Calculated properties

In experiments on HfN (NaCl type, Fm-3m) at ambient pressure, the density is 13.8 g/cm³ (X-ray density). In experiments on HfN (fcc, Fm-3m) at ambient pressure, a = 4.52 Å. DFT (PBEsol) gives δ-HfN (at a pressure of 6 GPa) a lattice parameter along the a axis of 4.461 Å, a crystal density of 14.40 g/cm3, an avg. NN distance r_NN of 2.231 Å, a shortest center-to-vertex distance in the N coordination polyhedron of 2.231 Å, a longest N–X distance (X = first-shell neighbor) of 2.231 Å and a volumetric strain of -1.950 %. DFT (PBEsol) predicts that ordered Sc0.5Ga0.5N (P3m1, #156) (biaxial ε_∥ = +1%, (0001) plane) has a lattice parameter along the a axis of 3.392 Å, a c-axis length of 5.154 Å, a crystal density of 4.614 g/cm3, an avg. NN distance r_NN of 1.989 Å, a shortest center-to-vertex distance in the Ga coordination polyhedron of 1.947 Å and a longest Ga–X distance (X = first-shell neighbor) of 2.024 Å. DFT (LDA) predicts that LaLuV2O8 (lanthanum lutetium vanadium oxide) (I-4m2, #119) has a CBM effective mass of 1.07 mₑ. Experimentally, unstrained SnO2 (P42/mnm) has a volume of 11.91 Å³/atom (diffraction). PET-MAD-S 1.6 (machine-learned potential) predicts that rutile SnO2 (P42/mnm) (+0.75% biaxial strain in the (001) plane) has an average volume per atom of 12.2 Å^3/atom.